- monoclinic Br₇Mn₂W (space group No. 12): r2SCAN+U+rVV10 formation enthalpy -0.96 eV atom⁻¹
- WMn2B4 (space group Immm): DFT-r2SCAN formation enthalpy -0.39 eV atom⁻¹
- tetragonal InMgSc (space group No. 107): DFT-PBEsol formation enthalpy -0.23 eV atom⁻¹
- Cs2PdCl4 (space group I4/mmm): HSEsol formation enthalpy -1.60 eV atom⁻¹
- orthorhombic BrFe₂N (space group No. 33): r2SCAN+rVV10 formation enthalpy -0.17 eV atom⁻¹
- orthorhombic AlBe₄Ti₄ (space group No. 71): DFT-r2SCAN formation enthalpy -0.21 eV atom⁻¹
- tetragonal IrO₄V (space group No. 113): r2SCAN+rVV10 formation enthalpy -1.82 eV atom⁻¹
- rhombohedral Cs₃F₁₂Rb₃Y₂ (space group No. 146): DFT-r2SCAN formation enthalpy -3.54 eV atom⁻¹
- Sr5La2Mn2O10 (space group R-3m): r2SCAN+U formation enthalpy -2.97 eV atom⁻¹
- tetragonal Ba₂GaKSe₄ (space group No. 121): r2SCAN+rVV10 formation enthalpy -1.69 eV atom⁻¹
- hexagonal strontium chromate (space group No. 180): r2SCAN+U formation enthalpy -2.45 eV atom⁻¹ [experiment: SrCrO4 (monoclinic, P21/c): formation enthalpy -1435 kJ/mol]
- cubic magnesium chloride (space group No. 205): DFT-r2SCAN formation enthalpy -2.05 eV atom⁻¹ [experiment: MgCl2 (R-3m): formation enthalpy -641.83 kJ/mol (298 K)]
- Hf2Al4C5 (space group R-3m): DFT-r2SCAN formation enthalpy -0.53 eV atom⁻¹
- rhombohedral lanthanum cobaltite (space group No. 167), spin polarisation off: r2SCAN+U formation enthalpy -2.53 eV atom⁻¹ [experiment: LaCoO3 (R-3c): formation enthalpy -1232 kJ/mol (powder, 298.15 K, acid solution calorimetry)]
- cubic rhodium diarsenide (space group No. 205): DFT-PBE formation enthalpy -0.36 eV atom⁻¹
- Mo2CrB2 (space group P4/mbm): DFT-r2SCAN formation enthalpy -0.43 eV atom⁻¹
- orthorhombic AgO₃Os (space group No. 62): DFT-r2SCAN formation enthalpy -0.75 eV atom⁻¹
- monoclinic AgAs₂CsPd (space group No. 11): DFT-r2SCAN formation enthalpy -0.27 eV atom⁻¹
- orthorhombic BaMgPt (space group No. 62): DFT-PBE formation enthalpy -0.68 eV atom⁻¹
- trigonal potassium hexafluorohafnate (space group No. 164): DFT-HSE06 formation enthalpy -3.56 eV atom⁻¹
- CsCaBi (space group P4/nmm): r2SCAN+rVV10 formation enthalpy -0.93 eV atom⁻¹
- pyrite FeS2 (space group Pa-3): DFT-PBE formation enthalpy -0.53 eV atom⁻¹ [experiment: formation enthalpy -178 kJ/mol (pyrite, 298 K)]
- tetragonal B₂Nb₂Re (space group No. 127): DFT-r2SCAN formation enthalpy -0.73 eV atom⁻¹
- BaPo (space group Fm-3m): DFT-r2SCAN formation enthalpy -1.88 eV atom⁻¹